Computed values

Q: What does HSE06+D3(BJ) give for AsOF (P2_1) ((010) biaxial strain, ε = +1%)?
A: The calculated band gap is 5.11 eV.

Task: estimate the r2SCAN meta-GGA result for CoNi2Cu3Al6 (Pm) ((001) biaxial strain, ε = +1.5%) (remark: doubtful).
Answer: energy relative to the unstrained cell 3.999 meV/atom and mean in-plane stress, positive in tension 3.499 GPa

Task: estimate the MS2 result for WMoO6 (R3m) (remark: doubtful).
Answer: hole mass (harmonic mean over directions) 1.702 m_e

Task: estimate the GGA-PBEsol result for ZrCdAl2 (P4/mmm) (on the lattice of ZrGaAl2).
Answer: bulk modulus 143 GPa

Q: What does r2SCAN meta-GGA give for hcp Co (P6_3/mmc)?
A: The volume is 10.6 Å³/atom.
Experimentally, it has a volume of 11.08 Å³/atom (diffraction).

Q: What does HSEsol give for CdMnSi (P4/nmm)?
A: The net magnetic moment is 0.00 μB/atom.

Task: estimate the GGA-PBEsol result for MnCo4In3 (R-3m) ((0001) biaxial strain, ε = +0.5%).
Answer: strain normal to the (0001) plane -0.325 %

Q: What does HSE06 hybrid DFT give for HgZn7S6Se2 (P3m1)?
A: The calculated smallest direct gap is 2.042 eV and the median energy of the optical transitions is 7.032 eV.

Task: estimate the r2SCAN+SOC result for CuAuSn (I4/mmm).
Answer: volume 18.0 Å³/atom

Q: What does r2SCAN meta-GGA give for Hf4WMn5 (P4/mmm) (remark: doubtful)?
A: The Poisson's ratio (Hill average) is 0.273, the longitudinal speed of sound in a polycrystal is 4.482 km/s, the transverse speed of sound in a polycrystal is 2.506 km/s and the elastic Debye temperature is 333.6 K.

Task: estimate the r2SCAN meta-GGA result for CrN (I4/mmm) ((110) biaxial strain, ε = -2%).
Answer: lattice constant a 2.927 Å, lattice constant c 4.061 Å, density 6.305 g/cm³, mean distance to the nearest neighbour 2.030 Å, shortest distance from N to its first shell of neighbours 2.030 Å and longest distance from N to its first shell of neighbours 2.096 Å
Measurements on unstrained CrN (NaCl type, Fm-3m) find a density of 6.1 g/cm³ (X-ray density, X-ray powder diffraction).

Q: What does PET-MAD-S 1.6 (machine-learned potential) give for La2AgAuO4 (P-1) (-1% [010] uniaxial strain)?
A: The energy relative to the unstrained cell is 0.471 meV/atom and the uniaxial stress, positive in tension is -0.800 GPa.

Q: What does r2SCAN+D3(BJ)+SOC give for NbAu4 (I4/mmm)?
A: The volume is 17.1 Å³/atom.

Task: estimate the r2SCAN meta-GGA result for Mg2CdZnTe4 (Pm).
Answer: formation energy -0.80 eV/atom

Task: estimate the ωB97X result for CdZrSi2O7 (C2).
Answer: calculated band gap 10.49 eV

Q: What does DFT-LDA give for Bi4SeSTe4 (C2/m) (ordered C2/m structure with 100% unlike-atom pairs) (remark: doubtful: it includes the strain energy of another functional's geometry)?
A: The formation energy is -0.26 eV/atom.